Within DFT (PBEsol), an O atom occupying a N lattice site (site 3 of 3) in Al₃In₂N₅ (I4̄m2, #119) (site fraction 1/25) is found to have a theoretical maximum bandgap in the neighbourhood of the Fermi energy of 1.246 eV and a theoretical electronic gap between occupied and empty levels of 0.000 eV. Within DFT (PBEsol), a Zn atom occupying a Sn lattice site in rutile stannic oxide (site fraction 1/8) (remark: doubtful: the moment doesn't fit the electron count, so bands are partly filled on this k-mesh) is found to have a theoretical maximum bandgap in the neighbourhood of the Fermi energy of 1.179 eV and a theoretical electronic gap between occupied and empty levels of 0.000 eV. In the lab, undoped SnO2 (rutile, P42/mnm) shows a band gap of 3.8 eV (powder, UV-vis-NIR diffuse reflectance).